First-principles data

* α-NaFeO2 (R-3m, rhombohedral): r²SCAN+U+rVV10 maximum local moment m_max 4.02 μB, μ_0M 0.00 T, magnetic energy difference ΔE = E_other − E_FM (lowest-energy other order) -1 meV per magnetic atom; vs observed: saturation moment per atom 1.25 μB (in a saturating field, pulsed-field magnetization to 25 T); NaFeO2 (β, Pna21): ordered moment 4.2 μB (for Fe, 290 K)
* CsCdSbSe3 (Ama2): r2SCAN meta-GGA E_f -0.79 eV/atom
* KSc2F7 (potassium scandium fluoride) (I4/mmm, tetragonal): r2SCAN meta-GGA V/N 12.9 Å³ per atom
* PbReO4F (P2_1, monoclinic): r²SCAN with spin-orbit coupling r2SCAN+SOC band gap 3.48 eV
* RbMnO2 (rubidium manganese oxide) (Cmcm, orthorhombic): r²SCAN+rVV10 total magnetic moment per atom 0.00 Bohr magnetons per atom
* LaCu7O12 (lanthanum copper oxide) (Im-3, cubic): r2SCAN meta-GGA E_f -1.04 eV/atom
* CoFe3O6 (Pna21): r2SCAN meta-GGA maximum local moment m_max 3.68 μB, μ_0M 0.00 T, magnetic energy difference ΔE = E_other − E_FM (lowest-energy other order) -324 meV per magnetic atom
* Ca2GdAs2 (calcium gadolinium arsenide) (R-3m, rhombohedral): r2SCAN meta-GGA E_f -1.30 eV/atom
* Tl2CuCoCl6 (thallium copper cobalt chloride) (Cmc2_1, orthorhombic): r²SCAN+U+rVV10 ρ 5.43 g/cm3, energy relative to the most stable decomposition products 24 meV atom⁻¹
* YMo2Si2C (P4/mmm, tetragonal): r2SCAN meta-GGA E_f -0.47 eV/atom
* RbGaMo2O8 (rubidium gallium molybdenum oxide) (P-3, trigonal): r2SCAN meta-GGA total magnetic moment per atom 0.00 Bohr magnetons per atom
* Mn2O3 (manganese oxide) (C2/c, monoclinic): r²SCAN+U total magnetic moment per atom 0.00 Bohr magnetons per atom
* Cs2FeCuH6 (cesium iron copper hydride) (P-3m1, trigonal): r2SCAN meta-GGA total magnetic moment per atom 0.00 Bohr magnetons per atom
* Mn2CrOsO6 (R3): r²SCAN+U maximum local moment m_max 4.10 μB, μ_0M 1.10 T, magnetic energy difference ΔE = E_other − E_FM (lowest-energy other order) 7 meV per magnetic atom
* Fe2OF4 (P2/m, monoclinic): r²SCAN+U maximum local moment m_max 3.94 μB, μ_0M 0.00 T, magnetic energy difference ΔE = E_other − E_FM (lowest-energy other order) -211 meV per magnetic atom
* LaRhZn (Pnma): DFT (PBE) ρ 8.13 g/cm3, energy relative to the most stable decomposition products -109 meV atom⁻¹, cohesion energy 4.35 eV/atom, electronic DOS g(E_F) 0.51 per eV per atom